Relaxed structures from a DFT study of InGaZnO4 (R3m) with Si on 4% of the Ga sites (4.9×10²⁰ cm⁻³); crystal with Ga and Zn in separate layers, periodic array of neutral dopants, at the undoped r2SCAN lattice

They can include metastable forms, forms that only their symmetry keeps from distorting, and reference structures, such as a clean host or a free molecule. Many lattices were held, and may come from another functional.

A doped cell (24 Ga, 25 In, 100 O, 1 Si and 25 Zn atoms), relaxed in r2SCAN on the undoped crystal's lattice:
175
Lattice="0 -9.557 -8.5883 8.2766 -4.7785 8.5883 -8.2766 -4.7785 8.5883" pbc="T T T"
Ga 1.636 -10.528 -6.058
O -0.172 -9.656 -6.054
Ga -0.023 -7.655 -6.058
Si -1.655 -10.513 -6.034
O -1.655 -10.513 -4.232
O 1.633 -10.501 -4.125
O -0.001 -7.671 -4.125
In -4.966 -12.424 -3.039
In -1.655 -12.424 -3.035
In 1.655 -12.424 -3.039
In 4.967 -12.423 -3.04
In -3.311 -9.557 -3.035
In 0 -9.557 -3.035
In 3.312 -9.552 -3.038
In -1.655 -6.69 -3.039
In 1.66 -6.691 -3.038
In 0.002 -3.823 -3.04
O -3.296 -11.46 -1.996
O -0.015 -11.46 -1.996
O 3.306 -11.468 -1.98
O -1.655 -8.618 -1.996
O 1.653 -8.602 -1.982
O -0.002 -5.739 -1.98
Zn -3.311 -11.468 -0.011
Zn 0 -11.468 -0.011
Zn 3.315 -11.474 -0.007
Zn 6.621 -11.472 -0.004
Zn -1.655 -8.601 -0.011
Zn 1.659 -8.599 -0.008
Zn -0.003 -5.727 -0.007
Zn 1.652 -2.865 -0.004
O -4.968 -12.425 0.547
O -1.655 -12.425 0.544
O 1.657 -12.425 0.547
O -3.311 -9.557 0.544
O 0.001 -9.557 0.544
O -1.655 -6.688 0.547
O 4.97 -12.463 0.58
O 3.314 -9.565 0.552
O 1.65 -6.683 0.552
O -0.031 -3.8 0.58
Ga -3.316 -15.289 2.524
Ga 0.006 -15.289 2.524
Ga 3.33 -15.306 2.53
O 5.138 -14.435 2.534
O -4.986 -14.34 2.505
O -1.655 -14.338 2.503
O 1.675 -14.34 2.505
Ga -4.968 -12.425 2.522
Ga -1.655 -12.425 2.521
Ga 1.657 -12.425 2.522
Ga 4.989 -12.434 2.53
O -6.635 -11.484 2.505
O -3.313 -11.47 2.5
O 0.002 -11.47 2.5
O 3.324 -11.484 2.505
O 6.621 -11.46 2.511
Ga -6.622 -9.563 2.524
Ga -3.311 -9.557 2.521
Ga 0.001 -9.557 2.521
Ga 3.312 -9.563 2.524
Ga 6.621 -9.547 2.524
O -4.968 -8.6 2.503
O -1.655 -8.599 2.5
O 1.658 -8.6 2.503
O 4.965 -8.602 2.509
Ga -4.961 -6.686 2.524
Ga -1.655 -6.687 2.522
Ga 1.651 -6.686 2.524
Ga 4.964 -6.691 2.519
O -3.304 -5.715 2.505
O -0.006 -5.715 2.505
O 3.31 -5.735 2.509
Ga -3.314 -3.798 2.53
Ga 0.003 -3.798 2.53
Ga 3.32 -3.828 2.525
O 1.663 -2.871 2.511
O -1.655 -2.669 2.534
O -3.315 -15.29 4.478
O 0.004 -15.29 4.478
O 3.333 -15.279 4.463
O -4.967 -12.425 4.476
O -1.655 -12.426 4.475
O 1.657 -12.425 4.476
O 4.967 -12.45 4.463
O -6.622 -9.561 4.478
O -3.312 -9.556 4.475
O 0.001 -9.556 4.475
O 3.312 -9.561 4.478
O 6.621 -9.559 4.483
O -4.963 -6.687 4.478
O -1.655 -6.688 4.476
O 1.652 -6.687 4.478
O 4.961 -6.693 4.477
O -3.289 -3.809 4.463
O -0.022 -3.809 4.463
O 3.309 -3.822 4.483
In -0.001 -17.201 5.549
In -3.309 -11.467 5.548
In -0.002 -11.467 5.548
In -1.655 -8.603 5.548
In 4.964 -8.602 5.549
In -6.62 -5.736 5.549
In 3.31 -5.736 5.549
In 6.621 -5.734 5.515
In -1.655 -14.334 5.55
In 1.654 -14.331 5.55
In 3.306 -11.469 5.55
In -4.965 -8.602 5.55
In 1.654 -8.602 5.55
In -3.308 -5.738 5.55
In -0.003 -5.738 5.55
O -1.655 -16.252 6.618
O 1.66 -16.246 6.608
O -3.311 -13.38 6.608
O 0 -13.38 6.608
O 3.313 -13.381 6.607
O -4.966 -10.512 6.608
O -1.655 -10.513 6.607
O 1.656 -10.512 6.608
O 4.968 -10.517 6.608
O -6.626 -7.643 6.618
O -3.311 -7.646 6.608
O 0 -7.646 6.608
O 3.315 -7.643 6.618
O 6.621 -7.63 6.614
O -4.963 -4.774 6.608
O -1.655 -4.776 6.607
O 1.652 -4.774 6.608
O 4.979 -4.786 6.614
Zn 1.651 -16.253 8.581
Zn -3.31 -13.38 8.576
Zn -0.001 -13.38 8.576
Zn 3.307 -13.378 8.58
Zn -4.965 -10.512 8.576
Zn -1.655 -10.513 8.574
Zn 1.655 -10.512 8.576
Zn 4.969 -10.506 8.581
Zn -3.311 -7.647 8.576
Zn 0.001 -7.647 8.576
Zn 3.314 -7.644 8.584
Zn 6.621 -7.62 8.563
Zn -4.973 -4.779 8.581
Zn -1.655 -4.783 8.58
Zn 1.663 -4.779 8.581
Zn 4.989 -4.792 8.563
Zn 8.254 -4.792 8.563
O -1.655 -14.344 9.141
O 1.652 -14.343 9.14
O -3.311 -11.469 9.139
O 0 -11.469 9.139
O 3.316 -11.462 9.14
O -4.973 -8.597 9.141
O -1.655 -8.601 9.139
O 1.663 -8.597 9.141
O -3.319 -5.733 9.14
O 0.008 -5.733 9.14
O -0.004 -17.241 9.169
O 4.997 -8.578 9.169
O -6.657 -5.718 9.169
O 3.346 -5.718 9.169
O 6.621 -5.734 9.308
O 0.001 -13.38 11.097
Ga 0.002 -11.469 11.108
O -1.655 -10.513 11.103
O 1.656 -10.513 11.097
Ga -1.655 -8.6 11.108
Ga 1.646 -8.607 11.113
O -3.311 -7.645 11.097
O 0 -7.645 11.097
O 3.303 -7.65 11.099
O 0.005 -11.472 13.066
O -1.655 -8.595 13.066
O 1.657 -8.601 13.071
O -0.013 -9.565 15.202
